Crystal, Symmetry, Case, Method, Remark, Result, experiment
rhombohedral Cd4Zn3S6Se, "R3m, rhombohedral", -1% biaxial strain parallel to (0001), Stillinger-Weber (force field), without LO-TO splitting, top zone-centre optical mode 451 cm^-1, -
cubic MgZnY4O8, "F-43m, cubic", -, DFT (r2SCAN), -, theoretical energy band gap 3.74 eV, -
monoclinic Pb6S3Se2Te, "C2/m, monoclinic", -, PET-MAD-S 1.6 (machine-learned potential), without LO-TO splitting, top zone-centre optical mode 183 cm^-1, -
orthorhombic YAl2GaN4, "Pmm2, orthorhombic", -, DFT-PBEsol, -, "orientationally averaged effective hole mass (harmonic average) 1.593 m_0; GH 61.53 GPa; Young's modulus E in the Hill approximation 164.1 GPa; Hill-averaged Poisson ratio 0.334; speed of sound (longitudinal, polycrystalline) 7.367 km s⁻¹", -
rhombohedral W3N2, "R-3c, rhombohedral", -, DFT (LDA), -, atomic volume 11.1 Å^3/atom, -
rhombohedral InAlS3, "R3m, rhombohedral", +0.75% biaxial strain parallel to (0001), r2SCAN+D3(BJ), -, out-of-plane strain normal to (0001) -0.663 %, -
trigonal Hf2Pt2Se7Te, "P3m1, trigonal", under 2 GPa pressure, r2SCAN+rVV10, -, softest optical mode frequency at q = 0 (negative if unstable) 21.89 cm^-1, -
tetragonal AgHg2BS4, "I-4, tetragonal", -, mBJ, -, orientationally averaged effective hole mass (harmonic average) 0.871 m_0, -
rhombohedral MgCd5S6, "R3, rhombohedral", -, OFR2, -, theoretical lowest direct bandgap 1.610 eV, -
rhombohedral GaAl6P4As3, "R3m, rhombohedral", -, DFT (LDA), -, atomic volume 20.9 Å^3/atom, -
Fr3CsPt2H4, Amm2, -1.5% biaxial strain in the (100) plane, DFT (r2SCAN), -, softest optical mode frequency at q = 0 (negative if unstable) 19.43 cm^-1, -
trigonal GaBNSb, "P3m1, trigonal", "(0001) biaxial strain, ε∥ = +3.6%, ε⊥ = 0", rSCAN, -, electronic density of states near the Fermi level (within about 0.2 eV) 0.132 states/eV per atom, -
orthorhombic FeRu3Ga12, "Amm2, orthorhombic", "(001) biaxial strain, ε∥ = +3.6%, ε⊥ = 0", LAK, -, theoretical lowest direct bandgap 0.850 eV, -
monoclinic K2InCoO4, "Cm, monoclinic", -, DFT (r2SCAN), -, theoretical energy band gap 1.49 eV, -
orthorhombic Ga3Al2AsP4, "Imm2, orthorhombic", -, DFT-PBEsol, -, vt (polycrystal) 3.601 km s⁻¹; Debye characteristic temperature from elastic data 433.6 K; orientationally averaged effective hole mass (harmonic average) 0.249 m_0, -
orthorhombic Ga2Al2As3Bi, "Fmm2, orthorhombic", -, PET-MAD-S 1.6 (machine-learned potential), -, formation enthalpy -0.36 eV atom⁻¹, -
TaHf2Mo3Al2, C2, on the lattice of TaNb2Mo3Al2, rVV10, -, electronic density of states near the Fermi level (within about 0.2 eV) 1.050 states/eV per atom, -
monoclinic CsRbBi2S4, "C2, monoclinic", applied [100]–[010] shear of +3.6%, PET-OMat-S (machine-learned potential), -, total energy per atom referenced to zero strain 0.807 meV/atom; shear stress τ 0.183 GPa, -
Sr2MgAu, R3m, -, MS-B86bl, -, formation enthalpy -0.41 eV atom⁻¹, -
Cu2CdHfSe2Te2, Fmm2, -, DFT-PBEsol, -, "GH 7.98 GPa; Young's modulus E in the Hill approximation 22.91 GPa; Hill-averaged Poisson ratio 0.435; speed of sound (longitudinal, polycrystalline) 3.247 km s⁻¹; vt (polycrystal) 1.101 km s⁻¹", -
tetragonal ZnRh2NiC, "P4/mmm, tetragonal", -, WC, -, electronic density of states near the Fermi level (within about 0.2 eV) 0.263 states/eV per atom, -
monoclinic InGa3S4, "Pm, monoclinic", -, DFT-PBEsol, doubtful, mean distance to the closest neighbouring atom 2.355 Å; lattice parameter a 4.544 Å; cell parameter along the c axis 9.867 Å; average distance from Ga to its 4 nearest neighbors 2.393 Å, -
rhombohedral Ca2Pt3Rh, "R-3m, rhombohedral", -, hybrid DFT (HSE06), -, K0 144 GPa, -
hexagonal Ga2S3, P61, -2% biaxial strain in the (0001) plane, MACE-MPA-0 (machine-learned potential), -, total energy per atom referenced to zero strain 4.116 meV/atom; mean in-plane normal stress in the tension-positive convention -1.528 GPa, -
tetragonal FeTaO4, "I-4m2, tetragonal", -2.4% biaxial strain parallel to (001), hybrid DFT (HSE06), -, lattice parameter a 5.318 Å; unit-cell parameter b 5.318 Å; cell parameter along the c axis 10.32 Å; ρ 6.845 g/cm3; mean distance to the closest neighbouring atom 1.947 Å; shortest center-to-vertex distance in the Ta coordination polyhedron 1.929 Å, -
tetragonal Ca3BeN2O, "P4/mmm, tetragonal", -, DFT-PBEsol, -, "single-crystal elastic constant C13 48.78 GPa; single-crystal elastic constant C33 225.3 GPa; single-crystal elastic constant C44 27.33 GPa; Hill-averaged Poisson ratio 0.283; speed of sound (longitudinal, polycrystalline) 7.496 km s⁻¹; vt (polycrystal) 4.123 km s⁻¹", -
tetragonal W5Nb3, "P-4m2, tetragonal", -, r2SCAN+SOC, doubtful, electronic density of states near the Fermi level (within about 0.2 eV) 0.797 states/eV per atom, -
tetragonal V2Ru3Zn, "P4/mmm, tetragonal", -1.6% [001] uniaxial strain, BEEF-vdW, -, atomic volume 13.7 Å^3/atom, -
hexagonal Y2O3, "P-3m1, trigonal", +1.6% biaxial strain parallel to (0001), hybrid DFT (HSE06), -, theoretical energy band gap 5.63 eV, "unstrained Y2O3 (cubic, Ia-3): band gap = 5.6 eV"
tetragonal ScPtPd2, "P4/mmm, tetragonal", -, HISS, -, theoretical energy band gap 0.00 eV, -
SiC, P42/mnm, -, PET-OMAD-S (machine-learned potential), -, atomic volume 10.8 Å^3/atom, SiC (R3m): volume = 10.36 Å³/atom (diffraction)
trigonal SrCdZn2Si2, "P-3m1, trigonal", -, DFT (r2SCAN), -, formation enthalpy -0.14 eV atom⁻¹, -